Calculated properties

Q: What does PBEsol give for Ag2UO4 in I4/mmm?
A: The hole effective mass (harmonic mean over directions) is 1.127 m_0, the VRH shear modulus G is 25.85 GPa, the E$_{Hill}$ is 72.03 GPa, the elastic stiffness constant C$_{11}$ is 176.7 GPa and the elastic stiffness constant C$_{12}$ is 79.71 GPa.

Task: estimate the r²SCAN+D3(BJ) result for PdTe2Br6 in P-1 (at 6 GPa).
Answer: hole effective mass (harmonic mean over directions) 0.584 m_0

Task: estimate the MS0 result for hexagonal diamond elemental silicon in P6$_3$/mmc (+2.25% shear strain between [0001] and [1-100]).
Answer: hole effective mass (harmonic mean over directions) 0.307 m_0, E(ε) − E(0) 1.908 meV/atom and τ 1.353 GPa
Experimentally, unstrained Si (phase not stated) has a hole mass of 0.16 m_e (smallest effective mass).

Task: estimate the HSE06+D3 result for CAtN in R3m (remark: doubtful).
Answer: hole effective mass (harmonic mean over directions) 1.092 m_0

Task: estimate the LDA result for α-SnSe in Pnma (+1.2% shear strain between [100] and [010]).
Answer: hole effective mass (harmonic mean over directions) 0.211 m_0, E(ε) − E(0) 0.159 meV/atom and τ 0.160 GPa
Measurements on unstrained SnSe (orthorhombic, Pnma) find a hole mass of 0.15 m_e (density-of-states).

Q: What does PBEsol give for CdAs2 in I4122 (remark: doubtful: the gap is so narrow that the bands may be inverted)?
A: The hole effective mass (harmonic mean over directions) is 0.166 m_0.
Experimentally, it has a hole mass of 0.094 m_e (along c, cyclotron resonance).

Q: What does r2SCAN give for SiGeO$_4$ in I$\bar{4}$ (+1.8% shear strain between [100] and [001]) (remark: doubtful: two programs disagree under PBEsol)?
A: The hole effective mass (harmonic mean over directions) is 4.779 m_0.

Q: What does PBEsol give for Zn6S2Te3Se in P1 (at 2 GPa)?
A: The hole effective mass (harmonic mean over directions) is 0.267 m_0.